Simulation summary

In experiments on SiC (phase not stated), the static permittivity is 10 (labelled high frequency).
Q: What does GGA-PBE give for wurtzite SiC?
A: The static relative permittivity is 10.6.

Q: What does GGA-PBEsol give for layered LiRhO2 [R-3m]?
A: The static relative permittivity is 23.1.

Task: estimate the GGA-PBEsol result for rhombohedral ScInN2 [R-3m].
Answer: static relative permittivity 42.6

Experiment gives CsCl (Pm-3m) a static permittivity of 7.2.
Q: What does GGA-PBEsol give for alpha-CsCl [Pm-3m]?
A: The static relative permittivity is 8.3.

Task: estimate the GGA-PBEsol result for hexagonal PbZnS2 [P63mc] (remark: doubtful).
Answer: static relative permittivity 11.4

In experiments on NaN3 (R-3m), the static permittivity is 6.4.
Task: estimate the DFT-LDA result for NaN3 [R-3m].
Answer: static relative permittivity 4.5

Q: What does GGA-PBEsol give for rhombohedral CdGeN2 [R-3m] (remark: doubtful)?
A: The static relative permittivity is 48.6.

Task: estimate the DFT-LDA result for Cs3Br2Cl [P-3m1].
Answer: static relative permittivity 7.4

Q: What does GGA-PBE give for rhombohedral TiSiC2 [R3m]?
A: The static relative permittivity is 19.9.

Q: What does GGA-PBEsol give for orthorhombic B3P2N [Imm2] (remark: doubtful)?
A: The static relative permittivity is 9.8.

Task: estimate the GGA-PBEsol result for Pb2CdS3 [P-3m1] (remark: doubtful).
Answer: static relative permittivity 77.6

Q: What does GGA-PBEsol give for monoclinic SrCaCd4P4 [C2/m] (remark: doubtful)?
A: The static relative permittivity is 21.7.